* CdAg2Sn (Fm-3m): DFT (PBE) density of states within about 0.2 eV of the Fermi level 0.313 states/eV per atom, mean Fermi velocity 11.46 10⁵ m/s
* NiTiF6 (Fm-3m), on the lattice of NiZrF6: PET-OMat-S (machine-learned potential) bulk modulus 45 GPa
* In4GaAs2Bi3 (I-4m2): SevenNet-0 (machine-learned potential) volume 34.1 Å³ per atom
* SiGe5N8 (Pm), +0.75% biaxial strain in the (001) plane: DFT (LDA) calculated smallest direct gap 2.620 eV
* manganese(II) telluride (Cmcm), -1% uniaxial strain along [010]: DFT (PBEsol) energy relative to the unstrained cell 0.605 meV/atom
* 14H-silicon carbide: non-SCC DFTB (tight binding) volume 10.5 Å³ per atom; vs experiment: volume = 10.35 Å³/atom (diffraction)
* LaPt5 (P6/mmm): DFT (PBE) volume 19.0 Å³ per atom; vs experiment: volume = 18.42 Å³/atom (diffraction)
* CdSnTe2 (P4mm): LDA (VWN) density of states within about 0.2 eV of the Fermi level 0.434 states/eV per atom